Computed values

Crystal, Space group, Functional, Mean atomic volume [Å³/atom], measured
rock-salt SnS, "Fm-3m, cubic", rev-vdW-DF2, 25, volume 24.39 Å³/atom (diffraction)